{"formula": "Zn4S3Se", "sg": "P3m1", "case": "+1.5% (11-20) biaxial strain", "xc": "HSE06@PBE", "calculated energy gap [eV]": 2.50}
{"formula": "Ge5Si", "sg": "P2/m", "xc": "SevenNet-l3i5 (machine-learned potential)", "E_form [eV per atom]": 0.00}
{"formula": "BiCl3", "case": "2D slab, uniaxial strain of +1.6% in the sheet plane, transverse to the shortest primitive vector, no Poisson relaxation", "xc": "LDA", "ionisation energy [eV]": 7.85}
{"formula": "MnNiO2", "sg": "C2/m", "case": "in the FeNiO2 lattice", "xc": "PBEsol", "max. atomic spin moment ms [μ_B]": 3.973}
{"formula": "Sc3InO6", "sg": "R3", "case": "-2.4% uniaxial strain along [0001]", "xc": "MACE-MPA-0 (machine-learned potential)", "energy difference ΔE with respect to the unstrained lattice [meV/atom]": 4.319, "uniaxial tensile stress (negative in compression) [GPa]": -4.598}
{"formula": "Pt4GeSi", "sg": "P-6m2", "case": "under 2.5 GPa pressure", "xc": "AM05", "density of states within about 0.2 eV of the Fermi energy [states/eV per atom]": 0.461}
{"formula": "Sb2Se3", "sg": "Pnma", "case": "-0.75% uniaxial strain parallel to [010]", "xc": "PBE+D3(BJ)", "harmonic average of the effective mass of holes over crystal directions [m_0]": 0.438, "energy difference ΔE with respect to the unstrained lattice [meV/atom]": 0.329, "uniaxial tensile stress (negative in compression) [GPa]": -0.513}
{"formula": "CuIn2Al3O8", "sg": "Cm", "case": "-1.6% biaxial strain in the (001) plane", "xc": "SevenNet-l3i5 (machine-learned potential)", "V/N [Å3/atom]": 11.2}
{"formula": "MgAl2SiO6", "sg": "P-6m2", "xc": "HSE06", "calculated energy gap [eV]": 2.88}
{"formula": "Mg2Zn3O5", "sg": "R3m", "case": "-2.25% biaxial strain in the (11-20) plane", "xc": "rigid-ion Morse (force field)", "V/N [Å3/atom]": 11.6}
{"formula": "W3GeSi5", "sg": "Fmm2", "case": "-3% uniaxial strain along [001]", "xc": "PBE", "V/N [Å3/atom]": 13.7}
{"formula": "α-GeTe", "sg": "R3m", "case": "+1.6% (11-20) biaxial strain", "experiment": "unstrained GeTe (Fm-3m): volume = 26.81 Å³/atom (diffraction)", "xc": "LDA", "V/N [Å3/atom]": 26.7}
{"formula": "NaBiZr2O6", "sg": "R3", "case": "-2% (10-10) biaxial strain", "xc": "LDA", "calculated energy gap [eV]": 2.99}
{"formula": "GaTe", "case": "2D slab, +3% equibiaxial in-plane strain", "xc": "SevenNet-l3i5+D3(BJ) (machine-learned potential)", "energy difference ΔE with respect to the unstrained lattice [meV/atom]": 13.08, "mean normal membrane stress (tension positive) [N/m]": 1.859}
{"formula": "corderoite (Hg3S2Cl2)", "sg": "I2_13", "experiment": "band gap = 2.56 eV (indirect)", "xc": "HSE06@PBE", "calculated energy gap [eV]": 3.00}
{"formula": "GeSi3O8", "sg": "Cmmm", "xc": "PBEsol", "distance from Ge to its farthest first-shell neighbor [angstrom]": 1.896}
{"formula": "ZrGe", "sg": "Fm-3m", "xc": "PBEsol", "bulk modulus K [GPa]": 120}
{"formula": "Heusler AuCuZn2", "sg": "Fm-3m", "case": "+1% uniaxial strain along [111]", "xc": "r2SCAN+D3(BJ)", "density of states within about 0.2 eV of the Fermi energy [states/eV per atom]": 0.234, "average vF [10⁵ m/s]": 14.16}
{"formula": "LiAlTi2O6", "sg": "Pmm2", "xc": "PBE", "remark": "doubtful: the cells may differ in a second way, such as a distortion that only some of them made, so their differences needn't come from the stated change", "harmonic average of the effective mass of holes over crystal directions [m_0]": 3.660}
{"formula": "ZnPtF6", "sg": "R-3m", "xc": "PBE0@PBE", "calculated minimum direct band gap [eV]": 5.672}
{"formula": "RuCoSi4", "sg": "R-3m", "case": "under 5 GPa pressure", "xc": "PBEsol", "lattice parameter a [angstrom]": 3.705, "unit-cell edge length c [angstrom]": 20.09, "calculated density [g/cm³]": 5.679, "mean nearest-neighbour distance [angstrom]": 2.283, "distance from cobalt to the closest atom in its first coordination shell [angstrom]": 2.233, "distance from Co to its farthest first-shell neighbor [angstrom]": 2.295}
{"formula": "WPt", "sg": "P4/mmm", "case": "ε = -4.5% along [110], all other strain components zero", "xc": "EAM (force field)", "energy difference ΔE with respect to the unstrained lattice [meV/atom]": 18.35, "uniaxial tensile stress (negative in compression) [GPa]": -7.677}
{"formula": "CdBrI", "case": "2D slab", "xc": "PET-OMat-S (machine-learned potential)", "remark": "without LO-TO splitting", "maximum zone-center phonon frequency (no LO-TO splitting) [cm^-1]": 152}
{"formula": "Al4PAs3", "sg": "Amm2", "xc": "GFN1-xTB (tight binding)", "G_Hill [GPa]": 30.46, "Hill Young's modulus EH [GPa]": 79.51}